When the MgCdSn₂P₄(101) surface (space group I-4, no. 82) is calculated with r2SCAN, the γ_surf is 0.76 J/m2.

We ran r2SCAN+rVV10, quasi-harmonic to first order on Dy₅SnSe₄ (space group I4/m, no. 87) and found that its linear thermal expansivity α averaged from 300 K to 1000 K using the r2SCAN meta-GGA is 11.7 10⁻⁶/K, its constant-volume thermal pressure coefficient at 300 K from the r2SCAN functional is 2.72 MPa/K, its average Grüneisen parameter at 300 K (r2SCAN) is 1.66 and its mean linear thermal expansion coefficient at 300 K from r2SCAN is 11.3 10⁻⁶/K.

We ran PBEsol, with HSE06's band energies on rock-salt baria (space group Fm-3m, no. 225) and found that its percentage of n-type resistivity due to acoustic-phonon scattering, rounded to the nearest 5% is 5 %, its electron momentum relaxation time is 13 fs, its electron mobility along the highest-mobility axis (full matrix elements) is 45 cm²/(V s), its abs(S) at n_e = 10¹⁸ cm⁻³ (same model) is 460 μV/K, its conduction-band density-of-states mass from the HSE06 band structure is 1.16 m_e and its relative contribution of acoustic modes to the resistivity of holes, to the nearest 5% is 5 %.

We ran r2SCAN+rVV10 on Ba₂OTe (space group P4/nmm, no. 129) and found that its cell volume per atom is 31.7 Å³ per atom. Experimentally, it has a volume of 31.49 Å³/atom (200 K, diffraction).